Simulation summary

formula & space group & case & functional & remark & theoretical optical energy gap [eV] & expt. \\
\hline
filled skutterudite CeFe4P12 & Im-3 & on the r2SCAN structure & r²SCAN with independent particles and HSE06's gap, where absorption reaches 1 per μm & by direct transitions alone, 0.35 eV above the indirect gap & 1.51 & band gap = 0.13 eV (filled skutterudite, single crystal, fit to activated behaviour) \\
chalcopyrite CdGeP$_2$ & I$\bar{4}$2d, No. 122 & at the r²SCAN equilibrium geometry & r²SCAN with spin-orbit coupling, by independent particles and with the shift to HSE06's gap, where absorption reaches 1 per μm & - & 1.83 & band gap = 1.72 eV (chalcopyrite, 298 K, direct) \\